1. Co5Se8 in I-4m2: DFT (r2SCAN) lattice parameter along the a axis 6.936 Å, c-axis length 9.810 Å
2. intermetallic NbVMn$_2$ in No. 123, Mg replacing Mn, 25% Mg doping: DFT (r2SCAN) lattice parameter along the a axis 2.983 Å, c-axis length 6.199 Å, average bond length at the dopant site (14 nearest neighbors) 2.820 Å, per-atom volume change ΔV/V$_0$ 6.526 %
3. Ge4SSeTe2 in R3m, Bi substituting for Te (site 1 of 2), 1 in 8: DFT (r2SCAN) lattice parameter along the a axis 4.005 Å, c-axis length 43.30 Å, average bond length at the dopant site (6 nearest neighbors) 2.979 Å, per-atom volume change ΔV/V$_0$ -0.193 %
4. intermetallic TaNb$_2$W$_4$Mo in No. 47, vanadium replacing Nb, 1 in every 8 substituted: DFT (r2SCAN) lattice parameter along the a axis 4.517 Å, b-axis length 4.531 Å, c-axis length 6.403 Å, average bond length at the dopant site (8 nearest neighbors) 2.742 Å, per-atom volume change ΔV/V$_0$ -0.805 %
5. intermetallic MoCo$_4$Pt in No. 216, vanadium replacing Mo, 1 in every 4 substituted: DFT (PBEsol) (remark: doubtful) lattice parameter along the a axis 6.525 Å, average bond length at the dopant site (16 nearest neighbors) 2.729 Å, per-atom volume change ΔV/V$_0$ 0.049 %
6. scandium orthoniobate in No. 12: hybrid DFT (HSE06) lattice parameter along the a axis 12.85 Å, b-axis length 3.889 Å, c-axis length 6.832 Å, D$_{calc}$ 4.107 g/cm3, nearest-neighbor distance averaged over all atoms 1.922 Å, conventional unit-cell parameter β 107.0 degrees
7. ordered Sn$_{0.4375}$Si$_{0.5625}$ in No. 8, As replacing Si (site 3 of 9), 1 in every 27 substituted: DFT (PBEsol) lattice parameter along the a axis 7.240 Å, b-axis length 4.187 Å, c-axis length 27.54 Å, average bond length at the dopant site (4 nearest neighbors) 2.603 Å, per-atom volume change ΔV/V$_0$ 0.152 %
8. intermetallic Sc$_4$RhPd$_2$In in No. 166, Zn replacing Pd, 1 in every 8 substituted: DFT (r2SCAN) lattice parameter along the a axis 4.733 Å, c-axis length 23.13 Å, average bond length at the dopant site (14 nearest neighbors) 3.096 Å, per-atom volume change ΔV/V$_0$ 0.140 %
9. K2NiF4-type Sr$_2$VO$_4$: DFT (r2SCAN) lattice parameter along the a axis 3.801 Å, c-axis length 12.72 Å, D$_{calc}$ 5.243 g/cm3, nearest-neighbor distance averaged over all atoms 2.100 Å, shortest interatomic contact 1.901 Å [measured: a = 3.837, c = 12.543 Å (powder, 280 K, high-resolution synchrotron XRD)]
10. mercury zinc telluride (HgZn$_6$Te$_7$) in No. 1: DFT (r2SCAN) lattice parameter along the a axis 4.363 Å, b-axis length 7.562 Å, c-axis length 13.12 Å
11. Hf$_2$Zr$_5$TaON$_7$ in No. 1, small pair separation: DFT (r2SCAN) lattice parameter along the a axis 6.275 Å, b-axis length 6.331 Å, c-axis length 9.975 Å, shortest O···O pair distance d$_{min}$ 2.700 Å
12. strontium lanthanum silicide (SrLaSi$_4$) in No. 119, Ta replacing Sr, 1 in every 9 substituted: DFT (r2SCAN) lattice parameter along the a axis 4.419 Å, c-axis length 13.57 Å, average bond length at the dopant site (12 nearest neighbors) 3.112 Å, per-atom volume change ΔV/V$_0$ -1.356 %
13. beryllium cadmium telluride (BeCd$_4$Te$_5$) in No. 8, Sb replacing Te (next to 1 Be), 1 in every 15 substituted: DFT (r2SCAN) lattice parameter along the a axis 7.797 Å, b-axis length 22.60 Å, c-axis length 4.456 Å, mean dopant–nearest-neighbour distance 2.423 Å, per-atom volume change ΔV/V$_0$ -0.319 %
14. SrCa3Cu4 in P3m1, Sc substituting for Ca (site 3 of 3), 1 in 12: DFT (r2SCAN) lattice parameter along the a axis 4.159 Å, c-axis length 14.62 Å, average bond length at the dopant site (6 nearest neighbors) 2.783 Å, per-atom volume change ΔV/V$_0$ -1.390 %
15. L21 Co$_2$FeSi, Sn replacing Si, 1 in every 8 substituted: DFT (r2SCAN) lattice parameter along the a axis 5.649 Å, average bond length at the dopant site (8 nearest neighbors) 2.534 Å, per-atom volume change ΔV/V$_0$ 2.665 %
16. rock-salt chromium(III) nitride in No. 225, Al replacing Cr, 6.25% Al doping: DFT (PBEsol) (remark: not the ground state) lattice parameter along the a axis 4.057 Å, average bond length at the dopant site (6 nearest neighbors) 1.999 Å, per-atom volume change ΔV/V$_0$ 0.498 %
17. magnesium fluorotitanate in No. 148: DFT (r2SCAN) (remark: doubtful: the cell may not be fully relaxed) lattice parameter along the a axis 5.424 Å, c-axis length 13.31 Å
18. palladium silver thallium chloride (PdAgTl$_2$Cl$_6$) in No. 225: DFT (r2SCAN) lattice parameter along the a axis 10.01 Å
19. CaPt3Cu2 in P6/mmm: DFT (r2SCAN) lattice parameter along the a axis 5.353 Å, c-axis length 4.087 Å
20. intermetallic CaRhGa$_3$ in No. 107, Al replacing Ga (8-fold site), 1 in every 15 substituted: DFT (r2SCAN) lattice parameter along the a axis 4.217 Å, c-axis length 10.70 Å, average bond length at the dopant site (8 nearest neighbors) 2.756 Å, per-atom volume change ΔV/V$_0$ -0.173 %
21. NbMo2ReS8 in Pmm2: r2SCAN+D3(BJ) lattice parameter along the a axis 3.233 Å, b-axis length 11.95 Å, c-axis length 5.558 Å
22. tantalum molybdenum arsenide (TaMoAs$_4$) in No. 8, Nb replacing Ta, 1 in every 6 substituted: DFT (r2SCAN) lattice parameter along the a axis 9.216 Å, b-axis length 3.381 Å, c-axis length 7.754 Å, average bond length at the dopant site (11 nearest neighbors) 2.843 Å, per-atom volume change ΔV/V$_0$ -0.027 %
23. η-carbide-type Ti$_3$Cu$_3$O, In replacing Cu (12-fold site), 1 in every 12 substituted: DFT (r2SCAN) lattice parameter along the a axis 11.26 Å, average bond length at the dopant site (12 nearest neighbors) 2.732 Å, per-atom volume change ΔV/V$_0$ 2.769 %
24. scandium manganese ruthenium silicide (ScMnRuSi$_2$) in No. 119: DFT (r2SCAN) lattice parameter along the a axis 3.879 Å, c-axis length 10.18 Å, D$_{calc}$ 5.574 g/cm3, nearest-neighbor distance averaged over all atoms 2.485 Å, average nearest-neighbor distance around Sc (CN = 16) 3.091 Å